1. CdCr2S4 thiospinel: AM05 largest on-site spin moment 3.083 Bohr magnetons [observed: ordered moment 3 μB (normal cubic spinel, single crystal, for Cr, 2 K, SQUID magnetometry)]